Calculated properties

In experiments on CsSb (P212121), the band gap is 0.8 eV. When alpha-CsSb (P2_12_12_1) is calculated with HSE06, the calculated band gap E_g is 1.09 eV.

When Li3Nb3O12Te (P1) is calculated with DD-r2SCANH with spin-orbit coupling, the calculated band gap E_g is 4.65 eV.

We ran r2SCAN+U on Cu2HgO4 (I4_1/a) and found that its calculated band gap E_g is 0.46 eV.

As measured, GeMgO3 (Pbca) has an optical gap of 5.68 eV (polycrystal, 295 K, diffuse reflectance). We ran HSE06 on ilmenite-type GeMgO3 (R-3) and found that its calculated band gap E_g is 5.94 eV.

When S4SeZn5 (I-4m2) is calculated with an optimally tuned hybrid with spin-orbit coupling, the calculated band gap E_g is 3.64 eV.

We ran r²SCAN on BeCu2GeSe4 (I-4) and found that its calculated band gap E_g is 0.62 eV.

When InSb3Se6 (R3m) is calculated with HSE06+D3, the calculated band gap E_g is 0.36 eV.

In experiments on Mg0.25Zn0.75O (alloy, wurtzite, P63mc), the band gap is 3.8 eV (film, 300 K, optical absorption). When MgO4Zn3 (Cm) is calculated with HSE06, the calculated band gap E_g is 3.10 eV.